Computed values

Crystal & Space group & Case & Method & Result & expt. \\
\hline
Ti2B2H3 & R-3m & - & r2SCAN meta-GGA & density 4.23 g/cm³; energy above competing phases 144 meV/atom; cohesive energy 4.68 eV/atom; states at Fermi level 0.36 per eV per atom & - \\
K2LiCuSi4 & Ama2 & - & r2SCAN meta-GGA & frequency of the strongest Raman line 399 cm⁻¹; scattering efficiency of the strongest Raman line above 50 cm⁻¹ 18369.2 10⁻⁹ per cm and steradian; scattering efficiency of all the Raman lines above 50 cm⁻¹, longitudinal ones aside 52882.9 10⁻⁹ per cm and steradian; share of the strongest Raman line in the area of all above 50 cm⁻¹, longitudinal ones aside 35 %; highest vibration at Γ, without the longitudinal shift 494 cm⁻¹ & - \\
KNbO3 & C2/m & - & r2SCAN meta-GGA & formation energy -2.73 eV per atom & KNbO3 (orthorhombic perovskite, Amm2): formation enthalpy = -1336 kJ/mol (powder, 298 K, oxide melt solution calorimetry with thermochemical cycle) \\
TmRh4B4 & P4_2/nmc & - & r2SCAN meta-GGA & volume 11.5 Å³ per atom & - \\
MgIBr & P3m1 & - & HSE06 hybrid DFT & calculated band gap 4.23 eV & - \\
Rb3Nb2O6 & I4/mmm & - & r2SCAN meta-GGA & formation energy -2.43 eV per atom & - \\
Rb3LuF6 & I4/mmm & - & r2SCAN+rVV10 & lowest optical vibration at Γ -131 cm⁻¹; highest vibration at Γ, with the longitudinal shift 528 cm⁻¹ & - \\
Zr5TlSb2 & I4/mcm & - & r2SCAN+rVV10 & spin polarisation of the current, negative for the minority spin 0.0 %; root-mean-square Fermi velocity 3.20 10⁵ m/s; lowest plasma frequency of any direction 1.69 eV; resistivity times mean free path 25.6 10⁻¹⁶ Ω m²; resistivity times mean free path, along the best axis 13.1 10⁻¹⁶ Ω m²; resistivity times mean free path, along the worst axis 49.0 10⁻¹⁶ Ω m² & - \\
Zr2Be2SiB & Pmmm & nonmagnetic calculation & r2SCAN meta-GGA & volume 13.2 Å³ per atom & - \\
α-Y2TiO5 & - & - & r2SCAN meta-GGA & volume 13.4 Å³ per atom & - \\
triclinic NbS3 & - & - & HSE06 hybrid DFT & calculated band gap 1.02 eV & band gap = 1.0 eV (photoconduction edge) \\
monoclinic LiMnO2 & C2/m & - & a learned potential, at 300 K with vibrations, on a structure that the potential relaxed and DFT didn't & volume at 300 K with vibrations by a learned potential 9.29 Å³ per atom & LiMnO2 (Pmmn): volume = 9.17 Å³/atom (diffraction) \\
YBiSe & P4/nmm & - & r2SCAN+rVV10 & volume 26.7 Å³ per atom & - \\
La3TlC & Pm-3m & - & r2SCANh & density 7.25 g/cm³ & - \\
B1 ScN & - & - & r2SCAN+rVV10 & density 4.33 g/cm³; energy above competing phases -289 meV/atom; cohesive energy 6.76 eV/atom & density = 4.21 g/cm³ (B1), cohesive energy = 6.7 eV per atom (rock-salt) \\
LiTiAl2 & I4/mmm & - & r2SCAN meta-GGA & largest atomic moment 0.69 μB; magnetisation 0.00 T; size of the spin polarisation at Fermi level 0.0 %; lead of parallel spins over the best other order -13 meV per magnetic atom & - \\